{"compound": "ordered Si0.5Ge0.5", "space_group": "P3m1, #156", "system": "at 3 GPa", "method": "HSE06 hybrid DFT", "unit cell dimension a [Å]": 3.876, "unit cell dimension c [Å]": 15.89, "ρ [g cm⁻³]": 4.043, "mean NN distance [Å]": 2.376, "shortest Ge–X distance (X in the first shell) [Å]": 2.375, "maximum first-shell Ge–neighbour separation r_max [Å]": 2.391}
{"compound": "CdCN2", "space_group": "R-3m", "experiment": "a = 3.532, c = 14.555 Å (diffraction)", "method": "GGA-PBEsol", "unit cell dimension a [Å]": 3.535, "unit cell dimension c [Å]": 14.53, "ρ [g cm⁻³]": 4.827, "mean NN distance [Å]": 1.517, "shortest N–X distance (X in the first shell) [Å]": 1.235, "maximum first-shell N–neighbour separation r_max [Å]": 1.235}
{"compound": "Al2 Ga2 N3 P1", "space_group": "Cmm2, #35", "method": "r2SCAN meta-GGA", "unit cell dimension a [Å]": 6.612, "b [Å]": 6.700, "unit cell dimension c [Å]": 4.683, "ρ [g cm⁻³]": 4.265, "mean NN distance [Å]": 1.994}
{"compound": "Cd1 Gd1 Ge2 Pt1", "space_group": "F222, #22", "method": "GGA-PBEsol", "unit cell dimension a [Å]": 5.900, "b [Å]": 5.920, "unit cell dimension c [Å]": 10.97, "ρ [g cm⁻³]": 10.57, "mean NN distance [Å]": 2.637, "average bond length from Pt to its 4 closest atoms [Å]": 2.596}
{"compound": "rocksalt MgSe", "space_group": "Fm-3m, #225", "system": "-2.25% uniaxial deformation along [111]", "experiment": "unstrained MgSe (NaCl type, Fm-3m): a = 5.451 Å; unstrained MgSe (rock salt, Fm-3m): density = 4.21 g/cm³", "method": "r2SCAN meta-GGA", "unit cell dimension a [Å]": 5.441, "ρ [g cm⁻³]": 4.260, "mean NN distance [Å]": 2.721, "shortest Se–X distance (X in the first shell) [Å]": 2.721, "maximum first-shell Se–neighbour separation r_max [Å]": 2.721, "average lateral strain [%]": 0.497}
{"compound": "Bi1 La1 O2 Se1", "space_group": "I4mm, #107", "method": "r2SCAN meta-GGA", "unit cell dimension a [Å]": 3.961, "unit cell dimension c [Å]": 12.47, "ρ [g cm⁻³]": 7.788, "mean NN distance [Å]": 2.497, "average bond length from La to its 4 closest atoms [Å]": 2.424}
{"compound": "D0a TiCu3", "system": "-2% uniaxial deformation along [010]", "method": "r2SCAN meta-GGA", "unit cell dimension a [Å]": 4.288, "b [Å]": 5.275, "unit cell dimension c [Å]": 4.429, "ρ [g cm⁻³]": 7.907, "mean NN distance [Å]": 2.521, "shortest Ti–X distance (X in the first shell) [Å]": 2.557}
{"compound": "NaBe4As3", "space_group": "R-3m", "method": "GGA-PBEsol", "unit cell dimension a [Å]": 3.758, "unit cell dimension c [Å]": 31.04, "ρ [g cm⁻³]": 3.724, "mean NN distance [Å]": 2.315}
{"compound": "La3MnN", "space_group": "P4/mmm", "method": "GGA-PBEsol", "unit cell dimension a [Å]": 3.755, "unit cell dimension c [Å]": 8.038, "ρ [g cm⁻³]": 7.114, "mean NN distance [Å]": 2.600, "average bond length from Mn to its 8 closest atoms [Å]": 3.103}
{"compound": "Cu2 Ga1 Mn1", "space_group": "Fm-3m, #225", "method": "r2SCAN meta-GGA", "unit cell dimension a [Å]": 5.916, "ρ [g cm⁻³]": 8.077, "mean NN distance [Å]": 2.562}
{"compound": "Ga1 Pt2 Sr1 Ti1", "space_group": "I-4m2, #119", "system": "(001) biaxial strain, ε = -0.5%", "method": "r2SCAN meta-GGA", "unit cell dimension a [Å]": 4.148, "unit cell dimension c [Å]": 11.63, "ρ [g cm⁻³]": 9.877, "mean NN distance [Å]": 2.717, "shortest Ga–X distance (X in the first shell) [Å]": 2.588, "maximum first-shell Ga–neighbour separation r_max [Å]": 2.588}
{"compound": "ordered Hf0.5Ti0.5Ge2", "space_group": "Amm2, #38", "system": "(001) biaxial strain, ε = -1.2%", "method": "r2SCAN meta-GGA", "unit cell dimension a [Å]": 3.665, "b [Å]": 3.679, "unit cell dimension c [Å]": 14.87, "ρ [g cm⁻³]": 8.561, "mean NN distance [Å]": 2.612, "shortest Ti–X distance (X in the first shell) [Å]": 2.670}
{"compound": "Au4 Mn1 Sc1", "space_group": "P4/mmm, #123", "method": "r2SCAN meta-GGA", "unit cell dimension a [Å]": 3.485, "unit cell dimension c [Å]": 8.700, "ρ [g cm⁻³]": 13.95, "mean NN distance [Å]": 2.825, "average bond length from Mn to its 10 closest atoms [Å]": 2.839}
{"compound": "ordered RbMg0.5Cd0.5F3", "space_group": "Fm-3m, #225", "method": "r2SCAN meta-GGA", "unit cell dimension a [Å]": 8.448, "ρ [g cm⁻³]": 4.645, "mean NN distance [Å]": 2.219, "shortest F–X distance (X in the first shell) [Å]": 1.998, "maximum first-shell F–neighbour separation r_max [Å]": 2.226}
{"compound": "cristobalite-type AlPO4", "space_group": "I-4, #82", "experiment": "AlPO4 (phase not stated): density = 2.56 g/cm³ (specific gravity)", "method": "HSE06 hybrid DFT", "unit cell dimension a [Å]": 5.088, "unit cell dimension c [Å]": 7.406, "ρ [g cm⁻³]": 2.112, "shortest P–X distance (X in the first shell) [Å]": 1.519, "maximum first-shell P–neighbour separation r_max [Å]": 1.519}
{"compound": "Co2 Ga1 Hf1", "space_group": "P4/mmm, #123", "system": "(001) biaxial strain, ε = -1.5%", "method": "r2SCAN meta-GGA", "unit cell dimension a [Å]": 3.970, "unit cell dimension c [Å]": 3.355, "ρ [g cm⁻³]": 11.50, "mean NN distance [Å]": 2.599, "shortest Ga–X distance (X in the first shell) [Å]": 2.599, "maximum first-shell Ga–neighbour separation r_max [Å]": 2.807}
{"compound": "Ga2 Se3", "space_group": "I41md, #109", "system": "(001) biaxial strain, ε = +2.4%", "method": "r2SCAN meta-GGA", "unit cell dimension a [Å]": 7.292, "unit cell dimension c [Å]": 10.98, "ρ [g cm⁻³]": 4.280, "mean NN distance [Å]": 2.396, "shortest Se–X distance (X in the first shell) [Å]": 2.379, "maximum first-shell Se–neighbour separation r_max [Å]": 2.491}
{"compound": "Al1 Ga1 Ni1 Ru1", "space_group": "Pmmm, #47", "method": "r2SCAN meta-GGA", "unit cell dimension a [Å]": 3.029, "b [Å]": 4.070, "unit cell dimension c [Å]": 4.092, "ρ [g cm⁻³]": 8.441, "mean NN distance [Å]": 2.537}
{"compound": "ordered In0.25Ga0.25Al0.5N", "space_group": "R3m, #160", "system": "(0001) biaxial strain, ε = -3.6%", "method": "r2SCAN meta-GGA", "unit cell dimension a [Å]": 3.101, "unit cell dimension c [Å]": 32.38, "ρ [g cm⁻³]": 5.439, "mean NN distance [Å]": 1.907, "shortest Ga–X distance (X in the first shell) [Å]": 1.904, "maximum first-shell Ga–neighbour separation r_max [Å]": 1.927}
{"compound": "Al1 Cu1 Te2", "space_group": "R3m, #160", "system": "+3% uniaxial deformation along [1-100]", "experiment": "unstrained Al1 Cu1 Te2 (chalcopyrite, I-42d): density = 5.5 g/cm³", "method": "r2SCAN meta-GGA", "unit cell dimension a [Å]": 4.367, "unit cell dimension c [Å]": 20.70, "ρ [g cm⁻³]": 5.150, "mean NN distance [Å]": 2.577, "shortest Cu–X distance (X in the first shell) [Å]": 2.554, "maximum first-shell Cu–neighbour separation r_max [Å]": 2.680}
{"compound": "ScGaAl2N4", "space_group": "P3m1", "system": "-1.5% uniaxial strain along [0001]", "method": "r2SCAN meta-GGA", "unit cell dimension a [Å]": 3.230, "unit cell dimension c [Å]": 10.24, "ρ [g cm⁻³]": 4.032, "mean NN distance [Å]": 1.922, "shortest Sc–X distance (X in the first shell) [Å]": 2.006, "maximum first-shell Sc–neighbour separation r_max [Å]": 2.144}
{"compound": "Mo3 Nb2 Ti1", "space_group": "Cmm2, #35", "system": "(100) biaxial strain, ε = +1.2%", "method": "r2SCAN meta-GGA", "unit cell dimension a [Å]": 3.165, "b [Å]": 4.595, "unit cell dimension c [Å]": 13.83, "ρ [g cm⁻³]": 8.611, "mean NN distance [Å]": 2.733, "shortest Mo–X distance (X in the first shell) [Å]": 2.697}
{"compound": "Hf2Ge", "space_group": "I4/mcm", "system": "+1% uniaxial strain along [110]", "experiment": "unstrained Hf2Ge (CuAl2 type, I4/mcm): a = 6.58, c = 5.37 Å", "method": "r2SCAN meta-GGA", "unit cell dimension a [Å]": 6.631, "unit cell dimension c [Å]": 5.267, "ρ [g cm⁻³]": 12.32, "mean NN distance [Å]": 2.766, "shortest Hf–X distance (X in the first shell) [Å]": 2.824, "maximum first-shell Hf–neighbour separation r_max [Å]": 3.571}
{"compound": "FrLiHgTeSe", "space_group": "C2221", "method": "r2SCAN meta-GGA", "unit cell dimension a [Å]": 6.489, "b [Å]": 15.58, "unit cell dimension c [Å]": 6.456, "ρ [g cm⁻³]": 6.486, "mean NN distance [Å]": 2.964}